[PBE+D3] SnSi3O8 (space group Cmmm), neutral Si vacancy (site 1 of 2), 24-atom cell: total magnetization of the cell = 3.94 μB, highest spin magnetic moment among all atomic sites = 0.478 μB
[PBE+U] hafnium titanate (space group I-4m2), (001) biaxial strain, ε_∥ = -1.6%: calculated widest DOS gap near the Fermi level E_F = 2.726 eV, calculated E_gap (HOMO-LUMO) = 2.726 eV [experimental value: HfTiO4 (orthorhombic, Pbcn): optical gap 3.42 eV (film, annealed, indirect allowed transition, XPS Hf:Ti 0.38:0.62, optical absorption)]
[optB88-vdW] Sn4Ge3(001) slab (space group C2/m), 12.3 Å thin film: calculated E_g = 0.00 eV
[DFT (LDA)] InSc3(111) slab (space group Pm-3m), 5.2 Å thin film: density of states within about 0.2 eV of the Fermi energy = 1.779 states/eV per atom
[HSE06@PBE] HfZrO4 (space group P-4m2), Si substituting for Hf, 1 in 4: calculated widest DOS gap near the Fermi level E_F = 5.735 eV, calculated E_gap (HOMO-LUMO) = 5.735 eV
[rev-vdW-DF2] WTaS3Te (space group P3m1), neutral missing S atom (site 2 of 3), 24-atom supercell (remark: doubtful): density of states within about 0.4 eV of the Fermi energy = 0.409 states/eV per atom
[DFT-r2SCAN] eta-AuSn4 (space group Ccce), (001) surface, 12.9 Å film: density of states within about 0.2 eV of the Fermi energy = 0.435 states/eV per atom
[RPBE] hcp Cd (space group P63/mmc), (0001) surface, 10.6 Å film (remark: doubtful): density of states within about 0.2 eV of the Fermi energy = 0.322 states/eV per atom
[DFT-r2SCAN] marcasite-type ruthenium diarsenide, neutral interstitial N atom, 24-atom supercell: calculated E_gap (HOMO-LUMO) = 0.000 eV
[DFT (LDA)] Zn3Cd2MgO6 (space group C222), neutral missing Zn atom (site 2 of 2), 24-atom supercell: total magnetization of the cell = 2 μB, highest spin magnetic moment among all atomic sites = 0.410 μB
[PBE+D3(BJ)] HgZnSSe (space group P3m1) (remark: doubtful: it includes the strain energy of another functional's geometry): formation enthalpy = -0.43 eV/atom
[DFT-r2SCAN] tungsten mononitride (space group P63/mmc), Nb substitutional on W (site 2 of 2), 1 of 16 replaced: length of lattice vector a = 2.842 Å, unit-cell parameter c = 11.60 Å, average distance from the impurity site to the 6 nearest atoms = 2.261 Å, ΔV/V (per-atom volumes) = 0.400 %
[DFT-PBE] Ge2Si3C3Sn2 (space group Cm), neutral missing Si atom (site 3 of 3), 30-atom supercell: density of states within about 0.4 eV of the Fermi energy = 0.147 states/eV per atom
[EAM (force field)] Mo2WTa2 (space group C2/m) (remark: without LO-TO splitting): top zone-centre optical mode = 241 cm-1
[DFT (LDA)] AlSb2BiTe5 (space group P3m1), neutral Te vacancy (site 3 of 5), 36-atom cell: density of states within about 0.4 eV of the Fermi energy = 0.416 states/eV per atom
[DFT (LDA)] VAsBr (space group P3m1): net magnetization = 0.23 μB/atom
[DFT-PBEsol] MoNbN2(11-20) slab (space group P-6m2), 8.8 Å thin film: vacuum work function = 4.17 eV
[PBE+D3(BJ)] Sn5S7Se3 (space group Cm): m_e* = 0.33 m0
[DFT-PBE] scheelite lanthanum niobate(001) slab, 11.7 Å thin film: EA = 2.99 eV
[DFT-r2SCAN] AlBNP(11-20) slab (space group P3m1), 7.9 Å thin film: EA = 3.25 eV
[SevenNet-l3i5 (machine-learned potential)] Hf2MgO5 (space group Cmcm): mean atomic volume = 13.5 Å³ per atom
[DFT-PBEsol] TiSi, (100) film, about 10 Å thick, with C for the outermost Si: density of states within about 0.2 eV of the Fermi energy = 0.448 states/eV per atom
[DFT-r2SCAN] GaInZn3O6 (space group R3m), Sn substitutional on In, 1 of 4 replaced (remark: doubtful): substitution energy E_sub = 0.91 eV
[PET-MAD-S 1.6 (machine-learned potential)] Si3Ge (space group Fmm2): Hill-averaged shear modulus G_H = 42.87 GPa, E_VRH = 108.5 GPa, Poisson's ratio from the Hill-averaged bulk and shear moduli = 0.266, longitudinal acoustic velocity (polycrystalline average) = 6.723 km s⁻¹, transverse elastic wave velocity in the polycrystal = 3.799 km s⁻¹, elastic Debye temperature θ_D = 449.4 K
[PBE0] Ba6HfTiO10 (space group I-42m): calculated E_g = 4.88 eV
[DFT-PBE] AlTiY2N4 (space group P-42m) (remark: doubtful: it includes the strain energy of another functional's geometry): energy relative to the composition-weighted average of Y3AlN4 and Ti3AlN4 in their P-43m forms = 40.46 meV atom⁻¹
[HSE03] MnBiSbTe4 (space group R3m): calculated E_g = 0.35 eV
[PET-OMat-S (machine-learned potential)] Ga2In2P3As (space group R3m), neutral missing In atom (next to 4 P), pure-element reservoirs, 32-atom supercell: ΔE_f = 3.58 eV
[HSE06@PBE] Cd2HgZn2S5 (space group Cm), Te substituting for S (site 2 of 5), 1 in 15: calculated widest DOS gap near the Fermi level E_F = 1.561 eV, calculated E_gap (HOMO-LUMO) = 1.561 eV
[DFT-PBEsol] hcp lanthanum(0001) slab, 8.9 Å thin film: vacuum work function = 3.21 eV [experimental value: La (α, hexagonal, P63/mmc): work function 3.5 eV]
[SevenNet-l3i5 (machine-learned potential)] Lu3InAl4O12 (space group R3): formation enthalpy = -3.05 eV/atom
[MACE-MPA-0 (machine-learned potential)] CaC2-type barium peroxide: mean atomic volume = 17.4 Å³ per atom [experimental value: volume 16.52 Å³/atom (diffraction)]